First-principles data

## LiSiNO (R3m)
HSE06 results
theoretical E_gap: 5.75 eV

## Ba2MoO4 (I4/mmm)
HSE06 results
theoretical E_gap: 0.00 eV

## zinc silicon arsenide (ZnSiAs2) (R3m)
HSE06 results
theoretical E_gap: 0.00 eV
expt.: ZnSiAs2 (chalcopyrite, I-42d): band gap = 1.7 eV (300 K, direct)

## HfMoS3Te (P3m1), same cell size and shape as TiMoS3Te
HISS results
theoretical E_gap: 0.00 eV

## alpha-PbO2-type tin dioxide (Pbcn), +3.6% shear deformation between [010] and [100]
DSH results
theoretical E_gap: 4.30 eV
expt.: SnO2 (Pbcn): band gap = 3.74 eV (film, optical transmission)

## CsRbLi2Te2 (P4mm)
MS2 results
theoretical E_gap: 2.77 eV

## B4N3P (Pm)
r²SCANh results
theoretical E_gap: 1.91 eV

## KAgC2 (P4/mmm), (110) plane strained biaxially by -2.25%, remaining dimensions unchanged
HISS results
theoretical E_gap: 3.60 eV

## GeBi2SeTe3 (R3m), (11-20) plane strained biaxially by +3.6%, remaining dimensions unchanged
HISS results
theoretical E_gap: 0.27 eV

## Mg3ZnSTe3 (R3m)
HSE06 results
theoretical E_gap: 2.47 eV

## rubidium tellurate (Rb2TeO4) (I4/mmm)
mBEEF results
theoretical E_gap: 1.56 eV

## Li2CsCl3 (Immm), same cell size and shape as Li2TlCl3
LDA results
theoretical E_gap: 5.20 eV

## PbGeSi4 (P3m1)
HSE06 results
remark: doubtful
theoretical E_gap: 0.23 eV

## LaScIn2O6 (R-3), -0.8% uniaxial strain along [11-20]
PBEsol0 results
theoretical E_gap: 5.04 eV

## ZrHf2SSe5 (P3m1), same cell size and shape as ZrPt2SSe5
HSE06+D3(BJ) results
theoretical E_gap: 0.00 eV

## BaPb2O3 (Immm)
HSE06 results
theoretical E_gap: 1.56 eV

## InSnF5 (Immm), +0.75% (001) biaxial strain
DD-RSH-CAM results
theoretical E_gap: 4.95 eV

## BaCa2Bi2 (P-3m1)
WC results
theoretical E_gap: 1.03 eV

## Fe5SiAs (P4/mmm), -1% (001) biaxial strain
PBEsol+SOC results
theoretical E_gap: 0.00 eV

## MgSnPBi (I212121)
PBEsol results
theoretical E_gap: 0.00 eV

## AsTaO4 (Pnc2)
HSE06 results
theoretical E_gap: 4.07 eV

## EuLaPt2Zn2 (P-3m1)
HSE06 results
theoretical E_gap: 0.00 eV

## BeZnSnPbAs4 (I-4)
HSE12 results
theoretical E_gap: 0.68 eV

## Ga2BN2P (Imm2), +2% uniaxial strain along [001]
AM05 results
theoretical E_gap: 1.18 eV